First-principles data

Task: estimate the SG4 result for Pt3AuPd2Cu6 [I4mm] (+3% biaxial strain in the (100) plane, other dimensions held) (remark: doubtful: the average over energy may be far from the value at the Fermi level itself, and can even change the other way).
Answer: DOS within ~0.4 eV of E<sub>F</sub> 0.885 states/eV per atom

Q: What does HSE06 give for trigonal AgScSe<sub>2</sub> [P3m1] (lattice fixed to that of ScAgS<sub>2</sub>)?
A: The theoretical band gap is 1.71 eV.

Task: estimate the PBEsol result for hexagonal BiSnCu<sub>2</sub> [P-6m2].
Answer: average volume per atom 19.7 Å^3/atom

Task: estimate the PET-MAD-S 1.6 (machine-learned potential) result for Y2SnN [P63/mmc].
Answer: elastic stiffness c44 63.11 GPa, VRH Poisson's ratio 0.250, longitudinal sound velocity v<sub>l</sub> (polycrystalline) 5.244 km/s, transverse wave speed c<sub>T</sub> in a polycrystalline solid 3.027 km/s and Debye temperature from elastic wave velocities 364.1 K

Task: estimate the SCAN+rVV10 result for orthorhombic Zn<sub>4</sub>Rh<sub>3</sub>Ru<sub>3</sub>Cr<sub>2</sub> [Pmmm] (remark: doubtful).
Answer: total magnetic moment per atom 0.36 μB/atom

Task: estimate the MS-PBEl result for tetragonal zinc aluminate [P-42m].
Answer: conduction-band effective mass 0.36 m_e

Task: estimate the PBEsol result for Tl3AsS3 [R3m] (+0.8% biaxial strain in the (0001) plane).
Answer: lattice parameter a 9.522 angstrom, lattice parameter c 6.912 angstrom, crystal density 7.199 g cm⁻³, mean distance to the closest neighbouring atom 2.587 angstrom, shortest As nearest-neighbour distance 2.270 angstrom and longest As–X distance (X = first-shell neighbor) 2.270 angstrom
In the lab, unstrained Tl3AsS3 (R3m) shows a = 9.57, c = 6.991 Å (diffraction). In the lab, unstrained Tl3AsS3 (ellisite, R3m) shows a density of 7.04 g/cm³ (X-ray density, X-ray diffraction).

Q: What does r2SCAN give for tetragonal Ta<sub>2</sub>AuCuAg<sub>4</sub>Te<sub>8</sub> [I-4m2]?
A: The enthalpy of formation is -0.29 eV/atom.